Simulation summary

Compound & Symmetry & Functional & Remark & Ratio of bulk modulus to shear modulus & v$_{l}$ [km/s] & Shear sound velocity [km/s] & Debye-averaged speed of sound [km/s] & Debye temperature T$_{D}$ [K] & κ$_{min}$ [W/m-K] & observed \\
\hline
tetragonal Ti-Ta-Mn-Rh compound TiTaMnRh & P4mm & r2SCAN & metallic, and in good metals electrons carry most of the heat & 3.16 & 5.34 & 2.52 & 2.84 & 347 & 0.98 & - \\
CaPtAl2 & Cmcm & r2SCAN & metallic, and in good metals electrons carry most of the heat & 1.50 & 4.64 & 2.76 & 3.06 & 335 & 0.77 & - \\
Ca2LaZn3 & P4/mmm & r2SCAN & metallic, and in good metals electrons carry most of the heat & 1.77 & 3.86 & 2.19 & 2.44 & 248 & 0.53 & - \\
monoclinic indium(II) telluride & C2/m & r²SCAN+rVV10 & - & 1.60 & 2.68 & 1.56 & 1.73 & 162 & 0.32 & InTe (I4/mcm): Debye temperature = 169 K (single crystal, calorimetric, T^3 term of the specific heat) \\
monoclinic La-Rh-Sn compound La$_{3}$RhSn$_{3}$ & C2/m & r2SCAN & metallic, and in good metals electrons carry most of the heat & 2.47 & 3.79 & 1.95 & 2.18 & 212 & 0.46 & - \\
orthorhombic CuYCaSe$_{2}$S & Cmcm & r2SCAN & - & 2.25 & 4.46 & 2.36 & 2.64 & 280 & 0.65 & - \\
rhombohedral silver magnesium oxide Ag$_{4}$MgO$_{6}$ & R$\bar{3}$m & r2SCAN & - & 4.01 & 4.10 & 1.77 & 2.00 & 237 & 0.67 & - \\
hexagonal Au-Al-Sn compound Au$_{2}$Al$_{2}$Sn & P6$_{3}$/mmc & r2SCAN & metallic, and in good metals electrons carry most of the heat & 2.86 & 4.01 & 1.96 & 2.20 & 242 & 0.60 & - \\